* orthorhombic PbZrO3 in Amm2, (010)-plane biaxial strain: +0.8%: LDA hole conductivity effective mass (directional harmonic mean) 0.562 m_0, E_strain 1.272 meV atom⁻¹, average in-plane normal stress (+ tensile, − compressive) 1.792 GPa
* hexagonal GeC in P63/mmc: r²SCAN me* 0.13 m_0
* α-Si3N4 in P31c: PET-MAD-S 1.6 (machine-learned potential) atomic volume 10 A^3/atom [experiment: volume 10.49 Å³/atom (diffraction)]
* trigonal In2AlSbAs2 in P3m1, (0001)-plane biaxial strain: +1.6%: GGA-PBEsol minimum optical phonon frequency ω_min at the Γ point (imaginary modes negative) 30.90 cm^-1
* monoclinic ordered Sn0.375Ge0.625 in Pm: LDA mean density of states in a window of roughly ±0.4 eV centred on EF 0.094 states/eV per atom
* EuZn2Ge2 in P4/nmm: PBE+U E_form -0.4 eV per atom
* Sc2Bi2Se3 in R-3m: rev-vdW-DF2 E_form -0.6 eV per atom
* hexagonal MnTe in P63/mmc: GGA-PBEsol a-axis length 3.978 Å, c-axis lattice parameter 12.91 Å, density 6.851 g/cc, average nearest-neighbor distance ⟨dNN⟩ 2.791 Å, smallest first-neighbour distance of tellurium 2.775 Å, maximum distance from Te to its first-shell neighbors 2.840 Å [experiment: MnTe (hexagonal, P63/mmc): density 6.2 g/cm³]
* ZnFeF5 in P-1: PBE+U calculated band gap on the k-point mesh, which may exceed the true gap (0 if below 0.1 eV) 3.43 eV
* h-BN, shear strain of +1.5% between the [11-20] and [1-100] directions: optB88-vdW E_strain 2.153 meV atom⁻¹, tangential stress 5.109 GPa
* Mn6ZnGeC2 in P4/mmm: PET-OMat-S (machine-learned potential) (remark: without LO-TO splitting) ω_max(Γ) 705 cm^-1
* cubic SrCaNb2O6 in Fm-3m: GGA-PBEsol mean density of states in a window of roughly ±0.2 eV centred on EF 0.233 states/eV per atom, G_VRH 77.66 GPa, E_VRH 205.2 GPa, elastic stiffness constant C11 388.2 GPa, elastic stiffness constant C12 92.76 GPa, elastic stiffness constant C44 48.97 GPa
* beta-GaAlO3 in C2/m, -1.2% biaxial strain in the (010) plane: GGA-PBE calculated energy band gap 3.1 eV [experiment: GaAlO3 (alloy, R-3c): band gap 6.45 eV (film, XPS energy-loss onset)]
* zinc-blende InN: GFN1-xTB (tight binding) G_VRH 30.73 GPa, E_VRH 81.44 GPa, energy difference ΔE with respect to the wurtzite phase -9.61 meV atom⁻¹, Poisson's ratio (Hill) 0.325, calculated Vickers hardness (empirical relation) 4.641 GPa, longitudinal wave speed cL in a polycrystal 4.392 km s⁻¹ [experiment: InN (wurtzite, P63mc): Knoop hardness 1140 kgf/mm²]
* rhombohedral MgPbPAs in R3m, in the unit cell of MgGePAs: revTPSS calculated energy band gap 0.0 eV
* Ru2NiAl in Fm-3m, at 6 GPa: GGA-PBE mean density of states in a window of roughly ±0.2 eV centred on EF 1.093 states/eV per atom, mean carrier speed at the Fermi energy 2.810 10⁵ m/s
* tetragonal ordered RuGe0.5Si0.5 in P4/mmm, under biaxial strain of +2% in the (110) plane, other dimensions fixed: r²SCAN average nearest-neighbor distance ⟨dNN⟩ 2.567 Å, smallest first-neighbour distance of ruthenium 2.549 Å, maximum distance from Ru to its first-shell neighbors 3.159 Å
* trigonal SnGe2S3 in P-3m1: PET-MAD-S 1.6 (machine-learned potential) G_VRH 34.17 GPa, E_VRH 85.41 GPa, elastic stiffness constant C11 99.14 GPa, elastic stiffness constant C12 27.11 GPa, elastic stiffness constant C13 43.57 GPa, elastic stiffness constant C33 85.25 GPa
* monoclinic ordered Ta1.5Nb0.5O5 in Pm, (001)-plane biaxial strain: -3.6%: GGA-PBEsol atomic volume 13 A^3/atom
* rhombohedral Sb2Te3: rev-vdW-DF2 atomic volume 33 A^3/atom [experiment: volume 31.24 Å³/atom (diffraction)]
* CuPt-ordered In2PAs in R3m, +1% biaxial strain in the (0001) plane: GGA-PBEsol E_strain 1.731 meV atom⁻¹, average in-plane normal stress (+ tensile, − compressive) 1.216 GPa
* hexagonal ScMn6Sn6 in P6/mmm, ferromagnetic (0001) planes stacked antiferromagnetically: r²SCAN mean density of states in a window of roughly ±0.4 eV centred on EF 0.610 states/eV per atom, maximum local spin moment 2.835 μ_B [experiment: ScMn6Sn6 (P6/mmm): ordered moment 2.15 μB (powder, for Mn, 2 K, neutron diffraction)]
* orthorhombic TiSiO4 in Cmmm: LDA+U transverse acoustic velocity vT in polycrystalline form 5.721 km s⁻¹, Debye temperature derived from elastic moduli 911.3 K
* 3R-NbS2 in R3m: LDA mean density of states in a window of roughly ±0.2 eV centred on EF 0.838 states/eV per atom, mean carrier speed at the Fermi energy 2.636 10⁵ m/s, G_VRH 32.39 GPa, E_VRH 82.75 GPa, elastic stiffness constant C11 193.8 GPa, elastic stiffness constant C12 67.33 GPa